Relaxed structures from a DFT study of Sn on Si's site in Si2CN4 (Aea2)

They can include metastable forms and reference structures, such as a clean host or a free molecule. Learned potentials proposed many of the starting structures, and made any amorphous part.

A periodic cell (C24N96Si47Sn, charge -1, atomic moments summing to 0.6 μB), relaxed in r2SCAN with forces of up to 0.11 eV/Å left:
168
Lattice="0 -13.9259 0 0 0 -14.5487 10.9346 -6.963 -7.2743" pbc="T T T"
N 10.9 -8.31 -21.541
N 10.18 -17.099 -21.023
C 10.932 -7.332 -20.806
Si 7.649 -18.103 -19.394
Si 10.392 -16.791 -19.382
Si 8.742 -9.814 -19.411
N 8.363 -8.19 -19.159
C 8.149 -7.003 -19.171
N 10.697 -15.151 -19.055
C 10.91 -13.968 -19.07
N 7.906 -5.824 -19.125
N 7.525 -10.777 -18.653
N 10.256 -10.169 -18.66
N 8.879 -17.179 -18.615
Si 8.722 -16.778 -16.962
Si 7.68 -11.127 -16.977
Si 4.934 -9.798 -16.96
Si 10.408 -9.777 -16.991
Si 5.983 -4.155 -16.968
N 8.328 -15.149 -16.709
C 8.192 -13.951 -16.738
N 8.052 -12.753 -16.707
N 5.294 -8.169 -16.682
N 10.759 -8.147 -16.749
C 5.448 -6.974 -16.726
N 5.597 -5.778 -16.708
N 7.497 -17.736 -16.213
N 10.244 -17.111 -16.222
N 6.17 -10.76 -16.228
N 3.433 -10.2 -16.226
N 8.898 -10.153 -16.232
N 4.771 -3.18 -16.219
Si 10.392 -16.739 -14.554
Si 8.739 -9.782 -14.558
Si 7.651 -18.074 -14.539
Si 4.909 -16.752 -14.543
Sn 0.358 -11.73 -14.538
Si 6.01 -11.107 -14.548
Si 3.228 -9.904 -14.531
Si 2.216 -4.249 -14.549
N 5.242 -15.117 -14.272
N 10.744 -15.105 -14.292
C 5.444 -13.928 -14.308
C 10.917 -13.913 -14.321
N 5.648 -12.739 -14.284
N 2.776 -8.277 -14.273
N 8.35 -8.159 -14.305
C 2.717 -7.073 -14.326
C 8.183 -6.965 -14.309
N 2.665 -5.863 -14.323
N 8.013 -5.773 -14.251
N 6.14 -17.702 -13.792
N 8.873 -17.102 -13.813
N 2.167 -10.976 -13.75
N 7.532 -10.757 -13.804
N 4.806 -10.124 -13.815
N 10.252 -10.124 -13.8
N 0.683 -3.964 -13.801
N 3.4 -3.224 -13.8
N 0.063 -13.247 -12.92
Si 8.72 -16.732 -12.14
Si 2.249 -11.155 -12.073
Si 7.681 -11.092 -12.124
Si 4.94 -9.762 -12.141
Si 10.409 -9.761 -12.123
Si 0.536 -4.212 -12.105
Si 5.986 -4.123 -12.115
Si 3.243 -2.814 -12.135
C 10.931 -20.866 -11.9
N 2.851 -15.118 -11.892
N 8.305 -15.111 -11.895
C 8.18 -13.913 -11.895
N 5.331 -8.135 -11.885
N 10.787 -8.138 -11.862
C 5.463 -6.938 -11.89
C 2.774 -13.918 -11.765
N 8.049 -12.715 -11.835
N 5.596 -5.74 -11.832
N 0.181 -5.815 -11.731
N 2.716 -12.727 -11.573
N 7.507 -17.7 -11.374
N 10.239 -17.063 -11.414
N 0.723 -10.735 -11.351
N 6.165 -10.726 -11.385
N 3.439 -10.1 -11.366
N 8.896 -10.124 -11.372
N 2.049 -3.798 -11.371
N 4.767 -3.147 -11.379
Si 7.659 -18.068 -9.697
Si 10.404 -16.764 -9.716
Si 4.926 -16.72 -9.704
Si 0.548 -11.103 -9.693
Si 6.006 -11.087 -9.713
Si 3.281 -9.756 -9.697
Si 8.751 -9.784 -9.688
Si 2.204 -4.13 -9.692
C 0.004 -13.916 -9.469
C 5.46 -13.901 -9.468
C 10.902 -13.941 -9.475
C 8.187 -6.97 -9.459
N 5.28 -15.092 -9.438
N 10.705 -15.125 -9.429
N 0.182 -12.727 -9.382
N 5.639 -12.711 -9.434
N 8.381 -8.159 -9.423
N 2.92 -8.13 -9.407
C 2.752 -6.938 -9.434
N 7.982 -5.782 -9.439
N 2.589 -5.744 -9.393
N 6.143 -17.683 -8.953
N 7.519 -10.746 -8.957
N 4.801 -10.118 -8.955
N 8.894 -17.143 -8.945
N 2.059 -10.717 -8.943
N 10.253 -10.184 -8.944
N 0.691 -3.767 -8.947
N 3.412 -3.144 -8.949
Si 8.722 -16.767 -7.263
Si 2.212 -11.075 -7.273
Si 7.665 -11.13 -7.286
Si 10.434 -9.886 -7.257
Si 4.958 -9.766 -7.282
Si 0.53 -4.131 -7.275
Si 5.975 -4.129 -7.279
Si 3.256 -2.792 -7.272
N 8.254 -15.151 -7.066
C 8.135 -13.955 -7.075
C 5.451 -6.947 -7.05
N 2.868 -15.097 -7.001
C 2.732 -13.898 -7.034
N 8 -12.757 -7.03
N 2.596 -12.702 -7.004
N 5.347 -8.148 -6.997
N 0.152 -5.756 -7.017
N 5.549 -5.747 -7.044
N 7.485 -17.74 -6.521
N 0.69 -10.723 -6.537
N 6.159 -10.75 -6.528
N 8.899 -10.208 -6.525
N 3.442 -10.108 -6.543
N 2.046 -3.773 -6.529
N 4.77 -3.148 -6.522
Si 0.535 -11.079 -4.857
Si 6.005 -11.105 -4.851
Si 3.292 -9.77 -4.867
Si 2.197 -4.141 -4.855
Si 4.926 -16.741 -4.84
N 5.283 -15.113 -4.564
C 5.451 -13.921 -4.607
N 0.137 -12.707 -4.612
N 5.612 -12.727 -4.59
N 2.91 -8.151 -4.578
C 2.738 -6.959 -4.62
N 2.563 -5.767 -4.603
N 2.091 -10.768 -4.171
N 6.14 -17.706 -4.091
N 4.802 -10.125 -4.102
N 0.687 -3.776 -4.105
N 3.414 -3.187 -4.096
Si 2.214 -11.119 -2.487
Si 0.535 -4.17 -2.434
Si 3.248 -2.842 -2.414
C 2.722 -13.955 -2.216
N 2.582 -12.759 -2.219
N 0.152 -5.786 -2.192
N 2.859 -15.152 -2.15
N 0.708 -10.763 -1.849
N 2.051 -3.841 -1.672

A periodic cell (C12N48Si23Sn, charge -2), relaxed in r2SCAN with forces of up to 0.27 eV/Å left:
84
Lattice="10.9346 0 0 5.4673 -6.963 -7.2743 5.4673 6.963 -7.2743" pbc="T T T"
C 16.369 0.048 -14.373
C 10.942 -0.462 -13.25
N 10.966 0.405 -12.428
N 13.791 -1.141 -11.976
N 19.224 -1.205 -11.891
C 19.066 -0.008 -11.918
N 18.828 1.172 -11.883
C 13.73 0.056 -11.818
N 13.713 1.246 -11.6
Si 7.679 -4.1 -9.791
Si 15.907 -2.755 -9.755
Si 13.172 -4.089 -9.733
Si 10.418 -2.776 -9.738
Si 11.512 2.847 -9.727
Si 16.954 2.884 -9.733
Si 8.758 4.152 -9.727
Si 14.246 4.2 -9.716
N 10.728 -1.136 -9.48
N 16.093 -1.085 -9.508
C 10.947 0.05 -9.478
C 16.338 0.09 -9.51
N 11.154 1.233 -9.358
N 16.559 1.275 -9.448
N 17.149 -3.668 -9.153
N 11.661 -3.713 -8.988
N 8.931 -3.208 -8.991
N 14.395 -3.153 -8.985
N 7.545 3.181 -8.974
N 13.028 3.218 -8.977
N 10.283 3.823 -8.982
N 15.765 3.863 -8.97
Sn 5.771 -4.889 -7.373
Si 11.487 -4.088 -7.315
Si 8.701 -2.92 -7.291
Si 14.241 -2.784 -7.292
Si 7.693 2.763 -7.309
Si 13.165 2.856 -7.304
Si 10.408 4.175 -7.309
Si 15.944 4.176 -7.278
N 11.076 -5.723 -7.111
N 8.256 -1.276 -7.061
N 13.718 -1.171 -7.118
C 8.185 -0.074 -7.102
C 13.62 0.028 -7.095
N 8.117 1.137 -7.088
N 13.501 1.227 -7.012
N 5.468 5.73 -6.973
N 10.719 5.819 -7.037
N 13.004 -3.778 -6.563
N 10.291 -3.105 -6.571
N 6.167 3.065 -6.564
N 11.648 3.241 -6.567
N 8.896 3.77 -6.574
N 14.4 3.798 -6.578
N 7.646 -3.983 -6.521
N 15.694 -3.096 -6.524
Si 7.74 -4.158 -4.856
Si 13.154 -4.134 -4.884
Si 4.964 -2.831 -4.893
Si 10.425 -2.755 -4.892
Si 6.026 2.808 -4.872
Si 11.482 2.893 -4.885
Si 8.737 4.203 -4.914
Si 14.239 4.164 -4.915
N 10.811 -1.121 -4.65
C 10.92 0.079 -4.671
C 5.472 0.004 -4.561
N 11.016 1.281 -4.639
N 5.274 -1.182 -4.539
N 5.659 1.2 -4.508
N 13.053 3.145 -4.217
N 10.264 3.9 -4.182
N 6.217 -3.744 -4.112
N 11.652 -3.706 -4.131
N 3.458 -3.224 -4.103
N 8.925 -3.095 -4.119
N 7.547 3.209 -4.141
N 4.818 3.821 -4.147
C 2.725 0.015 -2.259
N 2.911 -1.179 -2.235
N 8.353 -1.149 -2.164
C 8.205 0.045 -2.206
N 2.531 1.203 -2.231
N 8.033 1.238 -2.194

A periodic cell (C24N96Si47Sn, charge -2), relaxed in r2SCAN:
168
Lattice="0 -13.9259 0 0 0 -14.5487 10.9346 -6.963 -7.2743" pbc="T T T"
N 10.867 -8.221 -21.515
N 10.19 -17.081 -21.047
C 10.913 -7.508 -20.467
Si 7.649 -18.114 -19.407
Si 10.397 -16.8 -19.416
Si 8.724 -9.813 -19.409
C 8.097 -7.026 -19.165
C 10.907 -13.97 -19.072
N 8.228 -8.226 -19.119
N 7.878 -5.841 -19.148
N 10.702 -15.155 -19.044
N 7.526 -10.814 -18.654
N 10.244 -10.159 -18.659
N 8.883 -17.196 -18.63
Si 8.726 -16.789 -16.983
Si 7.676 -11.139 -16.976
Si 4.937 -9.795 -16.964
Si 10.397 -9.761 -16.993
Si 5.981 -4.15 -16.975
N 8.328 -15.159 -16.728
C 8.189 -13.962 -16.736
N 8.044 -12.764 -16.681
N 5.309 -8.165 -16.686
N 10.737 -8.141 -16.695
C 5.451 -6.97 -16.729
N 5.588 -5.771 -16.711
N 7.496 -17.736 -16.22
N 10.243 -17.113 -16.232
N 6.167 -10.763 -16.228
N 3.436 -10.179 -16.236
N 8.89 -10.158 -16.233
N 4.77 -3.177 -16.222
Si 10.392 -16.737 -14.568
Sn 0.293 -11.913 -14.601
Si 8.732 -9.779 -14.564
Si 7.649 -18.067 -14.545
Si 4.901 -16.747 -14.544
Si 6.005 -11.1 -14.546
Si 3.206 -9.907 -14.536
Si 2.201 -4.231 -14.548
N 5.244 -15.112 -14.274
N 10.733 -15.095 -14.321
C 5.446 -13.923 -14.306
C 10.91 -13.903 -14.334
N 5.66 -12.737 -14.28
N 2.786 -8.262 -14.284
N 8.344 -8.153 -14.316
C 2.713 -7.06 -14.338
C 8.181 -6.959 -14.316
N 2.656 -5.848 -14.337
N 8.011 -5.767 -14.253
N 6.139 -17.694 -13.798
N 8.874 -17.097 -13.822
N 2.149 -10.968 -13.771
N 7.527 -10.745 -13.8
N 4.8 -10.118 -13.821
N 10.245 -10.114 -13.801
N 0.671 -3.938 -13.808
N 3.396 -3.215 -13.797
N 0.028 -13.683 -12.3
Si 8.718 -16.717 -12.148
Si 2.238 -11.158 -12.109
Si 7.682 -11.076 -12.119
Si 4.93 -9.764 -12.146
Si 10.404 -9.739 -12.125
Si 0.521 -4.204 -12.118
Si 5.987 -4.123 -12.12
Si 3.238 -2.805 -12.132
C 10.923 -20.839 -11.91
N 2.909 -15.108 -11.867
N 8.283 -15.095 -11.932
C 8.179 -13.896 -11.909
N 5.332 -8.137 -11.889
N 10.778 -8.112 -11.884
C 5.473 -6.942 -11.899
C 2.797 -13.908 -11.771
N 8.07 -12.696 -11.832
N 5.619 -5.746 -11.846
N 0.172 -5.812 -11.743
N 2.756 -12.713 -11.599
N 7.506 -17.686 -11.384
N 10.236 -17.028 -11.421
N 0.716 -10.756 -11.363
N 6.161 -10.722 -11.386
N 3.428 -10.094 -11.377
N 8.894 -10.102 -11.371
N 2.034 -3.787 -11.374
N 4.761 -3.166 -11.379
Si 7.658 -18.044 -9.703
Si 4.916 -16.715 -9.711
Si 10.412 -16.742 -9.709
Si 0.547 -11.117 -9.704
Si 6.013 -11.079 -9.712
Si 3.277 -9.757 -9.71
Si 8.75 -9.756 -9.682
Si 2.193 -4.124 -9.698
N 5.257 -15.082 -9.459
N 10.654 -15.079 -9.458
C 5.454 -13.894 -9.478
C 10.871 -13.899 -9.48
C 8.161 -6.949 -9.47
C 0.004 -13.913 -9.44
N 5.657 -12.707 -9.436
N 2.929 -8.126 -9.41
N 8.338 -8.139 -9.446
C 2.748 -6.935 -9.441
N 7.956 -5.762 -9.45
N 2.575 -5.742 -9.401
N 0.204 -12.73 -9.316
N 6.14 -17.663 -8.958
N 8.891 -17.126 -8.955
N 7.524 -10.734 -8.955
N 4.798 -10.117 -8.961
N 0.681 -3.762 -8.953
N 2.056 -10.711 -8.949
N 10.256 -10.119 -8.939
N 3.407 -3.148 -8.95
Si 8.735 -16.763 -7.263
Si 2.211 -11.064 -7.279
Si 7.676 -11.122 -7.282
Si 4.961 -9.761 -7.289
Si 0.524 -4.119 -7.28
Si 5.976 -4.119 -7.287
Si 3.25 -2.786 -7.275
Si 10.44 -9.79 -7.242
N 8.21 -15.152 -7.09
C 8.118 -13.954 -7.087
C 5.447 -6.939 -7.07
N 5.527 -5.737 -7.073
N 2.863 -15.087 -7.012
C 2.73 -13.887 -7.037
N 7.997 -12.753 -7.031
N 2.602 -12.69 -6.999
N 5.354 -8.141 -7.012
N 0.148 -5.746 -7.015
N 3.442 -10.092 -6.551
N 7.484 -17.742 -6.531
N 0.693 -10.706 -6.54
N 6.16 -10.742 -6.532
N 8.897 -10.194 -6.521
N 2.036 -3.76 -6.526
N 4.763 -3.146 -6.527
Si 6.004 -11.107 -4.857
Si 0.532 -11.049 -4.855
Si 3.299 -9.757 -4.874
Si 4.926 -16.74 -4.845
Si 2.188 -4.12 -4.849
N 5.286 -15.113 -4.57
C 5.434 -13.918 -4.617
N 0.127 -12.68 -4.618
N 5.575 -12.722 -4.603
N 2.932 -8.129 -4.593
C 2.736 -6.941 -4.623
N 2.537 -5.752 -4.598
N 2.09 -10.741 -4.181
N 6.137 -17.707 -4.098
N 4.807 -10.117 -4.108
N 0.681 -3.748 -4.099
N 3.414 -3.174 -4.094
Si 2.194 -11.083 -2.486
Si 0.521 -4.129 -2.42
Si 3.247 -2.817 -2.412
N 2.577 -12.734 -2.261
N 2.881 -15.124 -2.158
C 2.723 -13.927 -2.233
N 0.136 -5.744 -2.177
N 0.707 -10.725 -1.847
N 2.046 -3.811 -1.672

A periodic cell (C12N48Si23Sn, charge -2), relaxed in r2SCAN with forces of up to 0.12 eV/Å left:
84
Lattice="10.9346 0 0 5.4673 -6.963 -7.2743 5.4673 6.963 -7.2743" pbc="T T T"
C 16.337 0.072 -14.359
N 19.276 -1.171 -11.865
C 19.092 0.017 -11.938
N 18.89 1.203 -11.94
N 13.871 -1.106 -11.78
C 13.658 0.084 -11.762
N 13.46 1.268 -11.614
Si 7.668 -4.193 -9.79
Si 13.124 -4.083 -9.706
Si 15.915 -2.906 -9.695
Si 10.346 -2.786 -9.718
Si 16.892 2.77 -9.72
Si 11.412 2.883 -9.725
Si 8.654 4.134 -9.706
Si 14.193 4.183 -9.697
N 10.651 -1.132 -9.503
C 16.448 -0.077 -9.482
C 10.86 0.055 -9.498
N 16.547 1.13 -9.49
N 16.358 -1.277 -9.42
N 11.059 1.245 -9.435
N 17.07 -3.997 -9.128
N 11.606 -3.7 -8.965
N 8.848 -3.203 -8.972
N 14.369 -3.174 -8.951
N 12.924 3.259 -8.97
N 15.68 3.722 -8.956
N 10.18 3.82 -8.952
N 7.468 3.132 -8.946
Si 11.436 -4.066 -7.29
Si 8.642 -2.879 -7.279
Si 14.157 -2.687 -7.289
N 13.448 -1.128 -7.32
Si 7.651 2.79 -7.264
Si 13.083 2.887 -7.299
Si 15.872 4.12 -7.28
Si 10.334 4.21 -7.289
Sn 5.676 -4.852 -7.182
C 13.462 0.068 -7.189
N 7.291 -6.795 -7.112
N 11.055 -5.701 -7.063
N 8.281 -1.214 -7.079
C 8.202 -0.015 -7.064
N 10.712 5.839 -7.053
N 8.145 1.196 -6.993
N 13.454 1.266 -7.019
C 6.387 6.351 -7.041
N 5.322 5.692 -6.934
N 11.569 3.254 -6.557
N 14.327 3.816 -6.568
N 7.532 -3.848 -6.489
N 12.949 -3.718 -6.547
N 10.221 -3.105 -6.548
N 15.615 -2.778 -6.499
N 6.115 3.064 -6.537
N 8.822 3.847 -6.532
Si 13.099 -4.116 -4.885
Si 10.37 -2.783 -4.863
Si 4.856 -2.703 -4.853
Si 11.438 2.872 -4.881
Si 14.191 4.177 -4.901
Si 7.632 -4.092 -4.843
Si 5.992 2.831 -4.843
Si 8.711 4.233 -4.848
C 10.925 0.033 -4.659
N 11.056 1.23 -4.687
N 10.794 -1.166 -4.58
N 5.704 1.213 -4.497
C 5.429 0.043 -4.422
N 5.165 -1.123 -4.266
N 12.975 3.21 -4.187
N 11.576 -3.786 -4.118
N 6.097 -3.704 -4.116
N 3.372 -3.207 -4.084
N 8.857 -3.1 -4.098
N 7.494 3.257 -4.105
N 4.756 3.8 -4.123
N 10.22 3.825 -4.131
N 2.802 1.177 -2.514
C 2.766 -0.02 -2.371
N 2.747 -1.221 -2.243
C 8.2 0.045 -2.189
N 7.966 1.228 -2.204
N 8.429 -1.138 -2.126

A periodic cell (C24N96Si47Sn, charge -2), relaxed in r2SCAN with forces of up to 0.14 eV/Å left:
168
Lattice="0 -13.9259 0 0 0 -14.5487 10.9346 -6.963 -7.2743" pbc="T T T"
N 10.795 -8.25 -21.48
N 10.174 -16.743 -21.038
Si 7.675 -18.053 -19.403
Si 10.357 -16.637 -19.394
Si 8.749 -9.764 -19.421
C 8.197 -6.956 -19.174
N 8.014 -5.766 -19.151
N 8.357 -8.151 -19.119
C 10.914 -13.894 -18.948
N 10.664 -15.062 -18.795
N 7.53 -10.736 -18.66
N 10.256 -10.132 -18.659
N 8.859 -17.099 -18.612
Si 8.7 -16.739 -16.956
Si 7.684 -11.099 -16.986
Si 4.915 -9.816 -16.972
Si 10.405 -9.751 -16.991
Si 5.988 -4.165 -16.974
C 10.919 -20.85 -16.754
C 5.454 -6.99 -16.751
C 8.179 -13.926 -16.715
N 8.095 -12.722 -16.727
N 5.294 -8.183 -16.723
N 10.768 -8.123 -16.727
N 5.617 -5.795 -16.723
N 8.262 -15.128 -16.641
N 7.496 -17.732 -16.212
N 10.223 -17.079 -16.216
N 6.165 -10.761 -16.236
N 3.411 -10.199 -16.238
N 8.895 -10.122 -16.23
N 4.768 -3.203 -16.223
Si 4.912 -16.748 -14.552
Si 6 -11.111 -14.557
Si 8.735 -9.776 -14.552
Si 7.651 -18.065 -14.536
Si 10.386 -16.734 -14.548
Sn 0.239 -11.859 -14.45
Si 3.208 -9.881 -14.546
Si 2.215 -4.208 -14.538
N 1.846 -13.798 -14.409
N 5.304 -15.128 -14.296
N 10.752 -15.102 -14.28
C 5.464 -13.933 -14.324
C 10.923 -13.91 -14.323
N 5.661 -12.745 -14.293
N 2.889 -8.213 -14.324
N 8.361 -8.151 -14.275
C 2.773 -7.017 -14.329
C 8.194 -6.957 -14.294
N 2.685 -5.807 -14.278
N 8.029 -5.764 -14.252
C 0.933 -0.64 -14.327
N 6.135 -17.713 -13.792
N 8.869 -17.089 -13.799
N 2.092 -10.846 -13.762
N 7.523 -10.75 -13.808
N 4.795 -10.133 -13.824
N 10.248 -10.133 -13.799
N 0.681 -3.915 -13.807
N 3.4 -3.172 -13.796
Si 8.735 -16.745 -12.114
Si 2.186 -11.091 -12.118
Si 7.671 -11.101 -12.13
Si 4.924 -9.781 -12.149
Si 10.416 -9.792 -12.116
Si 0.548 -4.151 -12.116
Si 5.991 -4.139 -12.116
Si 3.265 -2.761 -12.126
N 8.353 -15.116 -11.856
C 8.199 -13.922 -11.885
N 8.045 -12.726 -11.857
N 5.33 -8.157 -11.878
C 5.472 -6.961 -11.895
N 2.96 -15.068 -11.793
C 2.737 -13.878 -11.771
N 10.813 -8.175 -11.848
N 5.62 -5.765 -11.848
N 0.233 -5.754 -11.733
N 2.532 -12.698 -11.618
N 7.508 -17.706 -11.372
N 10.243 -17.115 -11.396
N 0.658 -10.68 -11.385
N 6.152 -10.746 -11.39
N 3.424 -10.109 -11.371
N 8.893 -10.138 -11.382
N 2.051 -3.731 -11.372
N 4.778 -3.167 -11.375
Si 7.684 -18.073 -9.693
Si 10.468 -16.872 -9.682
Si 4.942 -16.73 -9.704
Si 0.51 -11.06 -9.725
Si 6.002 -11.091 -9.712
Si 3.27 -9.756 -9.709
Si 8.759 -9.8 -9.695
Si 2.205 -4.111 -9.708
N 5.282 -15.097 -9.453
C 5.469 -13.909 -9.469
C 8.214 -6.98 -9.472
C 2.751 -6.931 -9.46
N 7.985 -5.797 -9.467
N 10.888 -15.233 -9.433
N 0.132 -12.692 -9.435
N 5.656 -12.719 -9.421
N 8.425 -8.166 -9.436
N 2.937 -8.121 -9.415
N 2.57 -5.739 -9.438
N 6.163 -17.691 -8.953
N 2.029 -10.7 -8.965
N 7.507 -10.729 -8.957
N 10.245 -10.238 -8.951
N 4.785 -10.129 -8.961
N 0.692 -3.748 -8.955
N 8.922 -17.151 -8.945
N 3.43 -3.164 -8.949
Si 8.717 -16.659 -7.283
N 7.997 -15.104 -7.319
Si 2.194 -11.08 -7.299
Si 7.674 -11.101 -7.281
Si 4.947 -9.769 -7.29
Si 10.429 -9.83 -7.27
Si 0.531 -4.125 -7.287
Si 6.011 -4.119 -7.275
Si 3.267 -2.803 -7.276
C 8.034 -13.911 -7.175
C 2.733 -13.906 -7.064
N 2.58 -12.711 -7.054
C 5.478 -6.947 -7.06
N 2.886 -15.103 -7.018
N 8.048 -12.714 -6.99
N 5.331 -8.144 -7.028
N 0.16 -5.753 -7.032
N 5.62 -5.751 -7.035
N 3.428 -10.123 -6.557
N 7.51 -17.684 -6.522
N 0.68 -10.734 -6.547
N 6.156 -10.739 -6.534
N 8.89 -10.151 -6.535
N 2.042 -3.77 -6.533
N 4.776 -3.167 -6.528
Si 0.536 -11.101 -4.866
Si 6.018 -11.107 -4.857
Si 3.281 -9.793 -4.876
Si 2.2 -4.159 -4.863
Si 4.932 -16.756 -4.847
N 0.17 -12.746 -4.669
N 5.285 -15.122 -4.597
C 5.482 -13.931 -4.627
N 5.683 -12.744 -4.598
N 2.937 -8.162 -4.61
C 2.755 -6.974 -4.649
N 2.578 -5.783 -4.634
C 0.024 -0.014 -4.644
N 2.064 -10.748 -4.17
N 6.148 -17.718 -4.098
N 4.789 -10.156 -4.112
N 0.685 -3.826 -4.104
N 3.425 -3.222 -4.109
N 2.844 -12.77 -2.502
Si 2.228 -11.187 -2.495
C 2.844 -13.967 -2.373
Si 0.534 -4.228 -2.425
Si 3.248 -2.861 -2.432
N 2.875 -15.169 -2.266
C 0.071 -7.073 -2.203
N 0.193 -5.867 -2.204
N 0.695 -10.989 -1.844
N 2.047 -3.844 -1.674

A periodic cell (C12N48Si23Sn, charge -1, net moment 1 μB), relaxed in HSE06:
84
Lattice="10.9346 0 0 5.4673 -6.963 -7.2743 5.4673 6.963 -7.2743" pbc="T T T"
C 16.356 0.034 -14.364
C 10.965 -0.324 -13.605
N 11.016 0.713 -12.997
N 13.764 -1.149 -11.962
N 19.314 -1.188 -11.91
C 19.101 -0.006 -11.933
N 18.861 1.166 -11.908
C 13.702 0.043 -11.816
N 13.653 1.228 -11.618
Si 7.685 -4.143 -9.784
Si 13.157 -4.113 -9.716
Si 10.404 -2.797 -9.727
Si 15.889 -2.796 -9.746
Si 11.482 2.843 -9.719
Si 16.941 2.825 -9.736
Si 8.722 4.128 -9.704
Si 14.227 4.18 -9.705
N 10.711 -1.15 -9.491
N 16.194 -1.158 -9.454
C 10.923 0.031 -9.494
C 16.385 0.02 -9.501
N 16.569 1.204 -9.496
N 11.128 1.211 -9.433
N 17.117 -3.769 -9.149
N 11.645 -3.731 -8.974
N 8.91 -3.221 -8.978
N 14.384 -3.171 -8.965
N 7.516 3.149 -8.959
N 12.99 3.224 -8.966
N 10.248 3.795 -8.967
N 15.73 3.77 -8.968
Sn 5.82 -4.697 -7.284
Si 11.466 -4.109 -7.302
Si 8.701 -2.907 -7.285
Si 14.198 -2.784 -7.286
Si 7.686 2.744 -7.294
Si 13.139 2.847 -7.298
Si 15.921 4.083 -7.29
Si 10.385 4.168 -7.299
N 11.069 -5.744 -7.087
N 8.25 -1.275 -7.051
N 13.717 -1.167 -7.11
C 8.186 -0.078 -7.085
C 13.608 0.024 -7.096
N 8.125 1.124 -7.072
N 13.487 1.217 -7.035
N 5.478 5.653 -7.045
N 10.702 5.813 -7.048
N 12.979 -3.777 -6.551
N 10.267 -3.128 -6.556
N 11.629 3.237 -6.555
N 8.875 3.765 -6.558
N 14.385 3.779 -6.566
N 7.626 -3.96 -6.499
N 15.658 -3.108 -6.493
N 6.157 3.038 -6.545
Si 13.133 -4.143 -4.876
Si 10.415 -2.763 -4.879
Si 6.019 2.789 -4.851
Si 11.466 2.876 -4.878
Si 8.718 4.189 -4.896
Si 14.233 4.152 -4.902
Si 7.722 -4.156 -4.823
Si 4.929 -2.817 -4.848
C 10.925 0.06 -4.661
N 10.809 -1.133 -4.637
N 11.036 1.254 -4.641
N 5.23 -1.176 -4.52
C 5.454 -0.001 -4.536
N 5.671 1.179 -4.488
N 13.026 3.164 -4.192
N 10.245 3.874 -4.166
N 6.193 -3.737 -4.103
N 11.63 -3.735 -4.125
N 3.426 -3.23 -4.086
N 8.91 -3.106 -4.109
N 7.531 3.2 -4.12
N 4.805 3.793 -4.134
N 2.859 -1.207 -2.2
C 2.712 -0.017 -2.239
C 8.227 0.032 -2.184
N 2.558 1.173 -2.228
N 8.037 1.216 -2.174
N 8.413 -1.151 -2.143

A periodic cell (C12N48Si23Sn, charge +1, net moment 1 μB), relaxed in HSE06 with forces of up to 0.13 eV/Å left:
84
Lattice="10.9346 0 0 5.4673 -6.963 -7.2743 5.4673 6.963 -7.2743" pbc="T T T"
C 16.374 0.037 -14.361
C 10.791 -0.202 -14.123
N 13.818 -1.153 -11.918
N 19.393 -1.151 -11.902
C 19.16 0.024 -11.897
C 13.653 0.03 -11.809
N 18.921 1.197 -11.834
N 13.485 1.21 -11.643
Si 7.716 -4.18 -9.789
Si 15.896 -2.837 -9.753
Si 13.16 -4.11 -9.7
Si 10.403 -2.804 -9.713
Si 16.942 2.761 -9.733
Si 11.472 2.861 -9.718
Si 8.693 4.117 -9.672
Si 14.248 4.182 -9.695
N 10.7 -1.149 -9.487
C 16.443 -0.055 -9.492
C 10.94 0.027 -9.504
N 16.564 1.134 -9.531
N 11.18 1.203 -9.473
N 16.323 -1.246 -9.402
N 17.083 -3.924 -9.167
N 11.654 -3.72 -8.954
N 8.904 -3.216 -8.966
N 12.97 3.277 -8.972
N 15.726 3.7 -8.958
N 10.227 3.776 -8.962
N 14.407 -3.197 -8.937
N 7.509 3.1 -8.948
Si 11.488 -4.113 -7.278
Si 8.761 -2.871 -7.277
Si 14.152 -2.711 -7.287
Si 7.694 2.736 -7.278
Si 13.144 2.889 -7.302
Si 15.931 4.032 -7.294
Si 10.388 4.175 -7.299
Sn 5.877 -4.338 -7.247
N 13.59 -1.129 -7.189
N 11.106 -5.743 -7.056
C 13.562 0.069 -7.147
N 13.516 1.263 -7.068
N 5.553 5.607 -7.062
N 10.703 5.819 -7.075
N 8.27 -1.27 -7.02
C 8.202 -0.072 -7.047
N 8.133 1.125 -7.024
N 5.09 -6.013 -6.553
N 11.637 3.251 -6.556
N 8.876 3.774 -6.556
N 14.391 3.823 -6.563
N 7.685 -3.931 -6.475
N 13.003 -3.765 -6.536
N 10.297 -3.12 -6.537
N 15.639 -2.907 -6.464
N 6.165 3.025 -6.526
Si 13.137 -4.131 -4.864
Si 10.434 -2.766 -4.858
Si 11.479 2.867 -4.89
Si 8.734 4.176 -4.895
Si 14.238 4.17 -4.894
Si 7.722 -4.127 -4.793
Si 4.897 -2.738 -4.789
Si 6.032 2.815 -4.836
N 11.098 1.237 -4.657
N 10.81 -1.142 -4.585
C 10.954 0.048 -4.646
C 5.473 0.028 -4.415
N 5.727 1.195 -4.439
N 5.22 -1.142 -4.307
N 13.016 3.206 -4.172
N 10.248 3.839 -4.161
N 11.629 -3.764 -4.114
N 6.165 -3.725 -4.124
N 3.406 -3.191 -4.069
N 8.92 -3.116 -4.095
N 7.531 3.231 -4.1
N 4.798 3.778 -4.118
N 2.662 1.16 -2.267
C 2.738 -0.037 -2.219
C 8.269 0.035 -2.178
N 8.005 1.204 -2.198
N 2.809 -1.23 -2.122
N 8.538 -1.133 -2.105
